At the PET-OMat-S (machine-learned potential) level, Ni3Cu7 (C2/m) (+2% biaxial strain in the (010) plane) shows a volume of 11.5 Å³ per atom.
At the M06 level, NaAs3O4I2 (Amm2, no. 38) (at 2 GPa) shows a computed VBM–CBM gap of 1.86 eV.
According to TM, CuS (P6_3/mmc, no. 194) has a volume of 14.3 Å³ per atom. As measured, CuS (Cmcm) has a volume of 16.71 Å³/atom (8 K, diffraction).
At the DFT (PBEsol) level, Pb2SiO4 (Pnma, no. 62) shows a formation enthalpy of -1.92 eV/atom. Measurements on Pb2SiO4 (phase not stated) find a formation enthalpy of -329.3 kcal/mol (298 K).
According to PBE0@PBE, alpha-CdSO4 (Pmn2_1, no. 31) has a computed smallest direct gap of 6.287 eV.
According to rev-vdW-DF2, TiMo3S6Te2 (P3m1, no. 156) (+0.8% equibiaxial strain in (0001)) has a volume of 19.9 Å³ per atom.
According to PBEsol+U+SOC, SmAg2Ge2 (I4/mmm, no. 139) has a magnetic moment per atom of 1.18 Bohr magnetons per atom.
According to HSE06 hybrid DFT, BaCaCuZn4Ge3 (P-4m2, no. 115) (+1.5% equibiaxial strain in (001)) has a volume of 20.5 Å³ per atom.
At the r2SCAN meta-GGA level, LaRu2Si (Cmcm, no. 63) shows a N(E) within ~0.2 eV of EF of 0.562 states/eV per atom.
At the WC level, Sc3AuGa3Ge2 (P-62m, no. 189) (using the Sc3NiGa3Ge2 cell parameters) shows a N(E) within ~0.2 eV of EF of 0.545 states/eV per atom.
At the AM05 level, WIrCu4 (F-43m, no. 216) shows a N(E) within ~0.2 eV of EF of 0.596 states/eV per atom.
At the HSE06 hybrid DFT level, Mg2LaTaO6 (R-3, no. 148) (+1% strain applied along the [11-20] axis) shows a computed VBM–CBM gap of 5.85 eV.
At the r2SCAN meta-GGA level, CsTiS2 (R3m, no. 160) shows a bulk modulus K of 46 GPa.
At the HSE06@PBE level, Zn2SSe (Cm, no. 8) (+1% strain applied along the [100] axis) shows a computed VBM–CBM gap of 2.67 eV.
At the r2SCAN meta-GGA level, PtSi2 (Pnnm, no. 58) (using the PtGe2 cell parameters) shows a N(E) within ~0.2 eV of EF of 0.356 states/eV per atom, a GH of 62.59 GPa, a VRH Young's modulus of 153.0 GPa, a Poisson's ratio (Voigt–Reuss–Hill average) of 0.222, a polycrystalline P-wave velocity of 4.723 km/s and a polycrystalline shear wave velocity of 2.822 km/s.
According to PBEsol+DMFT, Zr3NbGa2C2 (P3m1, no. 156) has a maximum long-time d-shell magnetic moment in the paramagnetic phase of 0.077 μB, a maximum equal-time d-shell moment of 1.696 μB and a m*/m_band of 1.031.